TiCaB4C4 in P4/m, #83, -3% biaxial strain parallel to (001); vdW-DF; near-Fermi-level density of states (DOS, window half-width ≈ 0.2 eV): 0.141 states/eV per atom
galena (lead(II) sulfide); PET-OMAD-S (machine-learned potential) (remark: without LO-TO splitting); maximum zone-center phonon frequency (no LO-TO splitting): 71 cm^-1 [experiment: highest zone-centre phonon = 65.04 cm⁻¹ (300 K, zone-centre TO phonon)]